Simulation summary

PBE gives hafnium germanate in #65 a bulk modulus B of 195 GPa. Experiment gives HfGeO4 (I41/a) a bulk modulus of 242 GPa (high-pressure angle-dispersive powder X-ray diffraction).